Calculated properties

1. ordered Sr0.5Ca0.5S (R-3m): DFT-LDA directional harmonic mean hole mass ⟨1/mh*⟩⁻¹ 0.460 m_0, isotropic shear modulus μ (Hill approximation) 40.21 GPa, Young's modulus (Voigt–Reuss–Hill average) 99.35 GPa, elastic stiffness coefficient c11 112.3 GPa, elastic stiffness coefficient c12 32.34 GPa
2. In5N4As (R3m): PET-MAD-S 1.6 (machine-learned potential) bulk modulus B 110 GPa
3. ScMg2Se3F (P-6m2): DFT (PBE) atomic volume 18.7 Å3/atom
4. K3P (P63/mmc): DFT-LDA atomic volume 31.7 Å3/atom
5. BaFCl (F-43m), 4 GPa: HSE06@PBE calculated Eg^dir 8.264 eV
6. ordered Ge0.5Si0.5C (R3m): optB88-vdW atomic volume 11.4 Å3/atom
7. Al3P2As (I-4m2): DFT (PBE) mass density 2.776 g/cm^3, mean nearest-neighbour (NN) spacing 2.406 Å, lattice constant a 3.946 Å, lattice parameter c 16.73 Å, average distance from the Al site to its 4 nearest neighbors 2.416 Å
8. PdPtSbBi (P3m1), [11-20], [0001] shear strain component = +5.4%: MS2 N(E) within ~0.2 eV of EF 0.547 states/eV per atom, Fermi velocity averaged over the Fermi surface 6.949 10⁵ m/s
9. half-Heusler ZrNiSn (F-43m), -1% biaxial strain in the (001) plane: DFT (PBEsol) calculated band gap 0.48 eV; vs expt.: unstrained ZrNiSn (half-Heusler, F-43m): band gap 0.66 eV (single crystal, ARPES)
10. ordered Sn0.5Ge0.5Bi2Se4, ultrathin sheet, biaxially strained in plane by -1.2%: DFT (PBEsol) E_strain 2.275 meV atom⁻¹, average in-plane stress σ2D (+ tensile, − compressive) -1.320 N/m
11. LaPb2TaO6 (Pmm2): DFT (PBE) me* 0.41 m_0
12. ZrTiO4 (P-4m2): HSEsol calculated Eg^dir 3.907 eV; vs expt.: ZrTiO4 (alloy, Pbcn): band gap 3.65 eV (diffuse reflectance at room temperature)
13. anti-NiAs-type NbN, -0.8% [1-100] uniaxial strain: DFT (r2SCAN) ⟨ε⊥⟩ 0.261 %
14. Ti4Mo4C5 (Cm): DFT (PBE) atomic volume 12.1 Å3/atom
15. cubic TiAl3: PET-OMat-S (machine-learned potential) energy relative to the C2/m phase -217.6 meV atom⁻¹
16. Hf3Ta2WN6 (P-6), +3.6% uniaxial strain along [1-100]: DFT (PBE) lattice parameter c 5.897 Å, mass density 13.31 g/cm^3, mean nearest-neighbour (NN) spacing 2.145 Å, minimum first-shell distance around Ta 2.174 Å, maximum distance from Ta to its first-shell neighbors 2.217 Å, ⟨ε⊥⟩ -0.879 %
17. BeCl2 (P3121): DFT (PBEsol) atomic volume 20.5 Å3/atom; vs expt.: BeCl2 (Ibam): volume 22.58 Å³/atom (diffraction)
18. HgBi2 (P6/mmm): DFT-LDA bulk modulus B 56 GPa
19. Al6N5As (Cm): DFT (r2SCAN) ΔHf -1.24 eV/atom
20. GeSiN2O (Cc), +1% equibiaxial strain in (100): DFT-LDA me* 0.47 m_0
21. ZrWSe4 (P4/mmm): PET-OMat-S (machine-learned potential) atomic volume 22.2 Å3/atom
22. B3N2P (Imm2), +1.6% [100] uniaxial strain: DFT (r2SCAN) lattice constant a 2.832 Å, lattice constant b 8.419 Å, lattice parameter c 3.936 Å, mass density 3.235 g/cm^3, mean nearest-neighbour (NN) spacing 1.641 Å, minimum first-shell distance around N 1.590 Å
23. Ta2NbC3 (Immm), -3.6% [100] uniaxial strain: DFT (PBEsol) atomic volume 10.8 Å3/atom
24. ordered Cd0.2Zn0.8S0.2Se0.8 (R3m): Stillinger-Weber (force field) bulk modulus B 67 GPa